Fe9Pt2Pd [P4/mmm, no. 123] / r2SCAN / total magnetic moment per atom: 2.32 μ_B/atom
CuCd2ZnO4 [P3m1, no. 156] / PW91 / total magnetic moment per atom: 0.07 μ_B/atom
Li3Ni3TeO8 [R-3m, no. 166], -2.4% biaxial strain parallel to (0001) / PBE / total magnetic moment per atom: 0.33 μ_B/atom
NiFe [C2/m, no. 12] / PBE / total magnetic moment per atom: 1.64 μ_B/atom; vs experiment: NiFe (alloy, Fm-3m): saturation moment per atom = 1.64 μB (magnetic induction)
MnFeP2 [Pmn2_1, no. 31], strained +6.75% in shear between [001] and [100] / PBEsol / total magnetic moment per atom: 0.22 μ_B/atom
Mn2OS [R-3m, no. 166] / PBE / total magnetic moment per atom: 0.00 μ_B/atom
Lu2Mn21C6 [Fm-3m, no. 225] / PBE / total magnetic moment per atom: 0.65 μ_B/atom
Na2Ni2Zn4O7 [P4_2/mnm, no. 136] / PBE+U / total magnetic moment per atom: 0.00 μ_B/atom
Ta4MnS8 [P63/mmc] / PBEsol (remark: not the ground state) / total magnetic moment per atom: 0.26 μ_B/atom
TiPtAl2 [Fm-3m], +0.5% uniaxial strain along [110] / PBE / total magnetic moment per atom: 0.53 μ_B/atom
PdRuSi [P-62m, no. 189] / WC / total magnetic moment per atom: 0.09 μ_B/atom
CdCr2Se4 spinel, uniaxially strained by +2% along [111] / r2SCAN / total magnetic moment per atom: 0.86 μ_B/atom; vs experiment: unstrained CdCr2Se4 (spinel, Fd-3m): saturation moment per atom = 0.771 μB (4 K)
FeNi2TeO6 [R3, no. 146], +2% biaxial strain parallel to (0001) / PBE (remark: not the ground state; doubtful) / total magnetic moment per atom: 0.81 μ_B/atom
AgCrSeTe [R3m, no. 160], +3% biaxial strain parallel to (0001) / HSE06 / total magnetic moment per atom: 0.75 μ_B/atom
YCo5 [P6/mmm, no. 191] / PBE / total magnetic moment per atom: 1.17 μ_B/atom; vs experiment: saturation moment per atom = 1.283 μB (powder, 4.24 K, magnetization in fields up to 70 kOe)
CdCl2-type CoCl2 [R-3m, no. 166] / vdW-DF-cx / total magnetic moment per atom: 1.00 μ_B/atom
CdFeOS [R3m, no. 160] / optB88-vdW / total magnetic moment per atom: 0.93 μ_B/atom
MnZn4S5 [P3m1, no. 156], -2.4% equibiaxial strain in (11-20), other strain components zero / PBEsol / total magnetic moment per atom: 0.50 μ_B/atom
HgMnS2 [P3m1, no. 156] / LDA (remark: not the ground state) / total magnetic moment per atom: 1.25 μ_B/atom
ErCoCuB2 [I-4m2, no. 119] / PBE / total magnetic moment per atom: 0.50 μ_B/atom
PrAu2Cd [Fm-3m, no. 225], +0.75% biaxial strain parallel to (001) / PBEsol (remark: not the ground state) / total magnetic moment per atom: 0.58 μ_B/atom
Sr2TiMnSe6 [Fm-3m, no. 225] / revPBE / total magnetic moment per atom: 0.36 μ_B/atom
CdFeTe2 [P-4m2, no. 115], +3% biaxial strain parallel to (001) / PBE / total magnetic moment per atom: 0.00 μ_B/atom
Ca5Cr2Sb6 [Pbam, no. 55] / PBE / total magnetic moment per atom: 0.00 μ_B/atom
Rb4Mg3MnF12 [R-3m, no. 166] / PBE+U / total magnetic moment per atom: 0.25 μ_B/atom
Fe3Sn [Pm-3m, no. 221] / PBE / total magnetic moment per atom: 1.74 μ_B/atom; vs experiment: Fe3Sn (P63/mmc): saturation moment per atom = 1.7 μB (single crystal, 2 K, SQUID magnetometry)
La2FeAlO6 [R-3, no. 148], -0.75% biaxial strain parallel to (0001) / PBE (remark: not the ground state) / total magnetic moment per atom: 0.50 μ_B/atom
V9Mn3B8 [P2/m, no. 10] / PBE / total magnetic moment per atom: 0.00 μ_B/atom
Bi2RuAlO6 [C2/m] / HSE06 / total magnetic moment per atom: 0.11 μ_B/atom
Sr4RuIrO8 [C2/m, no. 12], -3% biaxial strain parallel to (010) / PBEsol (remark: doubtful) / total magnetic moment per atom: 0.00 μ_B/atom
Li2CdMn3O8 [R-3m, no. 166], +3% biaxial strain parallel to (11-20) / PBE / total magnetic moment per atom: 0.64 μ_B/atom
Pd2Ni5 [C2/m, no. 12], ferromagnetic configuration / r2SCAN / total magnetic moment per atom: 0.64 μ_B/atom